Computed values

According to SevenNet-0 (machine-learned potential), face-centered cubic Ni has a volume of 10.8 Å³/atom. In experiments on it, the volume is 10.94 Å³/atom (293 K, diffraction).
According to mBJ, SrGa2O4 (Cc, No. 9) has a mean electron effective mass of 0.47 m_e.